Simulation summary

As measured, FeBO3 (R-3c) has a volume of 8.95 Å³/atom (diffraction). Within r²SCAN+U+rVV10, calcite-type FeBO3 in R-3c is found to have a volume of 8.9 Å3/atom.